DFT results

Within r2SCAN+rVV10, lithium hexafluorostannate (Li₂SnF₆) in No. 162 is found to have a density of 4.36 g/cm³, an energy above competing phases of -82 meV/atom and a cohesive energy of 4.37 eV/atom.
Within HSE06, calcite-type aluminium orthoborate is found to have a bulk modulus in HSE06 of 225 GPa, a shear modulus in HSE06 of 151 GPa and a Young's modulus in HSE06 of 369 GPa. As measured, it has a bulk modulus of 207.2 GPa (synchrotron powder XRD in a diamond anvil cell at room temperature).
MnNiCuGe in F-43m was studied in r2SCAN, where its largest atomic moment equals 3.73 μB, its magnetisation equals 0.96 T, its size of the spin polarisation at Fermi level equals 4 % and its lead of parallel spins over the best other order equals 52.8 meV per magnetic atom.
Within r2SCAN, Na₂PrMn₂As₃ in No. 139 is found to have a volume of 22.6 Å³/atom.
Within r2SCAN+U, KNiCrF₆ in No. 74 is found to have a formation energy of -2.83 eV/atom.
potassium orthomolybdate (K₂MoO₄) in No. 12 was studied in DD-r2SCANH with spin-orbit coupling, where its excess of the least direct gap over the band gap by DD-r2SCANH equals 0.15 eV.
Within r2SCAN, Tm₅CuSi₂ in No. 63 is found to have a volume of 23.2 Å³/atom.
Within PBE, rock-salt cadmium monosulfide is found to have a density of 5.78 g/cm³ and a cohesive energy of 2.43 eV/atom. Experimentally, CdS (P63mc) has a cohesive energy of 538 kJ/mol (heats of formation). Experimentally, CdS (greenockite, hexagonal, P63mc) has a density of 4.82 g/cm³.
vanadium ferrite (Fe₂VO₄) in No. 10 was studied in r2SCAN, where its largest atomic moment equals 3.73 μB, its magnetisation equals 1.14 T, its size of the spin polarisation at Fermi level equals 100 % and its lead of parallel spins over the best other order equals -97 meV per magnetic atom. Experimentally, Fe2VO4 (spinel, Fd-3m) has a saturation moment per atom of 0.103 μB.
Within r2SCAN, NaLaCr₂O₈ in No. 82 is found to have a magnetic moment of 0.00 μB/atom.
Hg₃AlI₄ in No. 2 was studied in r2SCAN+D4, where its formation energy equals -0.44 eV/atom.
Within r2SCAN+U, KPbVO₄ in No. 63 (no spin) is found to have a formation energy of -2.14 eV/atom.
potassium hafnium fluoride (K₂HfF₆) in No. 63 was studied in r2SCAN, where its formation energy equals -3.71 eV/atom.
Within r2SCAN, LaNi₂Al₃ in No. 63 is found to have a density of 5.35 g/cm³, an energy above competing phases of 127 meV/atom, a cohesive energy of 4.53 eV/atom and a states at Fermi level of 0.45 per eV per atom.
Rb₉Mn₂Sb₂Cl₇ in No. 139 was studied in r2SCAN+rVV10, where its magnetic moment equals 0.00 μB/atom.
Within HSE06, Li₁₀Cu₂BN₅ in No. 166 is found to have a formation energy of -0.48 eV/atom.
Within r2SCAN+rVV10, Li₂MgI₄ in No. 121 is found to have a formation energy of -1.27 eV/atom.
K₂BaSiO₄ in No. 140 was studied in r2SCAN, where its formation energy equals -2.62 eV/atom.
Within r2SCAN, RhPdIn₂ in No. 123 is found to have a magnetic moment of 0.00 μB/atom.
Nd₃C₁₈Se₂F₅ in No. 1 was studied in r2SCAN+rVV10 (remark: 4f moments left out), where its magnetic moment equals 0.00 μB/atom.
CsCuZrSe₃ in No. 63 was studied in HSE06, where its calculated band gap equals 1.01 eV.
K₂FeO(PO₄) in No. 4 was studied in r2SCAN+U, where its density equals 2.76 g/cm³.
Cs₂Al₂O(PO₄)₂ in No. 2 was studied in r2SCAN, where its volume equals 16.7 Å³/atom.
NiSi in I4/mcm (no spin) was studied in r2SCAN, where its formation energy equals -0.20 eV/atom. Measurements on NiSi (Pnma) find a formation enthalpy of -89.6 kJ/mol, or -0.464 eV/atom (298 K).